Calculated properties

* Pd2Y [I4/mmm, #139]: r²SCAN average volume per atom 19 Å^3/atom
* Tm2O2Se [P-3m1, #164]: r²SCAN average volume per atom 16 Å^3/atom
* PaTe [Pm-3m, #221]: r2SCAN+rVV10 average volume per atom 27 Å^3/atom
* NaRb2As [P63/mmc, #194]: r²SCAN average volume per atom 36 Å^3/atom
* PtLaC [P4/mmm, #123]: r²SCAN average volume per atom 20 Å^3/atom
* RuRe5B2 [Cm, #8]: r²SCAN average volume per atom 12 Å^3/atom
* PdTeSe [Cc, #9]: r2SCAN+rVV10 average volume per atom 23 Å^3/atom
* TaBiSr2O6 [P-1, #2]: HSE06 average volume per atom 15 Å^3/atom
* Al6SiP [Fm-3m, #225]: r²SCAN average volume per atom 15 Å^3/atom
* PrNiBi [F-43m]: r2SCAN+rVV10 average volume per atom 24 Å^3/atom
* MgOsZnH6 [F-43m]: r2SCAN+D3 average volume per atom 8 Å^3/atom
* Cu2K2PTe [Pmmn, #59]: r2SCAN+rVV10 average volume per atom 25 Å^3/atom
* Al3InAs4 [I-42m, #121]: r2SCAN+rVV10 average volume per atom 24 Å^3/atom
* Nb2CaSrO6 [Pmc21, #26]: r²SCAN average volume per atom 13 Å^3/atom
* Al2Ga [I4/mmm, #139]: r²SCAN average volume per atom 17 Å^3/atom
* Pb5AuLa [P4/mmm, #123]: r²SCAN average volume per atom 30 Å^3/atom
* TlBaH3 [Pm-3m, #221]: r2SCAN+rVV10 average volume per atom 17 Å^3/atom
* InRbS2 [I-42d, #122]: r2SCAN+rVV10 average volume per atom 29 Å^3/atom; vs expt.: InRbS2 (C2/c): volume = 29.33 Å³/atom (diffraction)
* CuAgCs2O2 [C2/m, #12]: r2SCAN+rVV10 average volume per atom 27 Å^3/atom
* Na5Br4Cl [R-3m]: r²SCAN average volume per atom 25 Å^3/atom
* Ba3Si2O4Te3 [R3m, #160]: r²SCAN average volume per atom 26 Å^3/atom
* Cd4NaAs3 [P4/mmm, #123]: r²SCAN average volume per atom 26 Å^3/atom; vs expt.: Cd4NaAs3 (R-3m): volume = 24.12 Å³/atom (200 K, diffraction)
* HgLi4P2 [Immm, #71]: r2SCAN+rVV10 average volume per atom 21 Å^3/atom
* Rh6MnLi4P6 [Im-3m, #229]: r²SCAN average volume per atom 14 Å^3/atom